First-principles data

BiBaCs [No. 62]
functional: PBE
calculated direct gap Eg^dir: 0.69 eV

OsTaSb [No. 216]
functional: PBE
E_f: -0.22 eV/atom

HfCaO3 [No. 63]
functional: r2SCANh
calculated direct gap Eg^dir: 4.68 eV
calculated density: 7.15 g/cc
E_hull (compound itself excluded from the hull): 67 meV per atom

PH2I2 [No. 5]
functional: r2SCAN+D4
calculated density: 3.69 g/cc
E_hull (compound itself excluded from the hull): 43 meV per atom

Cs2ZrB2O6 [No. 166]
functional: r2SCAN+rVV10
calculated density: 4.68 g/cc
E_hull (compound itself excluded from the hull): -10 meV per atom
cohesive energy of the solid: 6.23 eV/atom

Ni2In-type Rb2S [No. 194]
functional: r2SCAN+rVV10
atomic volume: 31.6 Å3/atom
observed: Rb2S (Fm-3m): volume 37.31 Å³/atom (diffraction)

HfK2F6 [No. 164]
functional: HSE06
calculated energy gap: 9.52 eV

RhMnLiO4 [No. 74]
functional: r2SCAN+U+rVV10
E_f: -1.72 eV/atom

ZnTl2SiTe4 [No. 121]
functional: HSE06
calculated direct gap Eg^dir: 0.88 eV

SnCdSBr2 [No. 63]
functional: G₀W₀@r2SCAN, before the exciton
calculated G0W0 band gap without excitonic effects: 3.49 eV

Sn2PbRa2S5 [No. 2]
functional: HSE06
calculated direct gap Eg^dir: 2.11 eV

InCuCs2Br6 [No. 166]
functional: r2SCAN+rVV10
calculated density: 4.89 g/cc
E_hull (compound itself excluded from the hull): 19 meV per atom
cohesive energy of the solid: 3.06 eV/atom